- PdCuNiSn2 [P3m1]: HISS incompressibility 123 GPa
- CuAu-ordered CuAlS2: r²SCAN mean atomic volume 18.3 Å^3/atom [measured: CuAlS2 (I-42d): volume = 18.38 Å³/atom (diffraction)]
- BeZn5S4Se2 [P3m1]: optB86b-vdW (remark: doubtful: it includes the strain energy of another functional's geometry) enthalpy of formation -0.85 eV atom⁻¹
- zinc-blende ZnO: HSE calculated electronic band gap 2.22 eV [measured: band gap = 3.27 eV (zinc blende)]
- MgAl5 [P-62m]: OFR2 (remark: doubtful) N(E) within ~0.2 eV of E_F 0.417 states/eV per atom
- HfTiNi2Si8 [P2/m]: r²SCAN mean atomic volume 15.0 Å^3/atom
- Sr2Mn2OTe2F2 [I4/mmm], -0.5% [110] uniaxial strain: r²SCAN (remark: without LO-TO splitting) ω_max(Γ) 356 cm⁻¹
- In4AsP3 [Pm-3m], -1% uniaxial strain along [110]: r2SCAN+D3(BJ) N(E) within ~0.2 eV of E_F 0.560 states/eV per atom
- BeMn4Se2Te3 [Cm]: GGA-PBEsol (remark: not the ground state) N(E) within ~0.2 eV of E_F 0.412 states/eV per atom, spin polarisation in the vicinity of the Fermi level -63.29 %, maximum site-projected spin moment 4.354 μ_B
- NbIr3 [Pm-3m]: OFR2 N(E) within ~0.2 eV of E_F 0.380 states/eV per atom, Fermi-surface average of v_F 6.249 10⁵ m/s
- Mg2Ru3In [Cmmm]: WC enthalpy of formation 0.23 eV atom⁻¹
- VRh7 [Fm-3m]: r²SCAN ρ(300 K) 11.8 μΩ cm
- Hf2Nb2N3 [I4/mmm]: GGA-PBEsol ρ(300 K) 22.4 μΩ cm
- LiBa2CuSb2 [P-6m2]: HSE calculated E_g^dir 1.054 eV, hole effective mass (harmonic mean over directions) 0.165 m₀
- D022 VNi3: GGA-PBEsol N(E) within ~0.2 eV of E_F 0.661 states/eV per atom, Fermi-surface average of v_F 2.734 10⁵ m/s
- Cu2HgSnSe2Te2 [Fmm2]: PET-OMAD-S (machine-learned potential) enthalpy of formation -0.17 eV atom⁻¹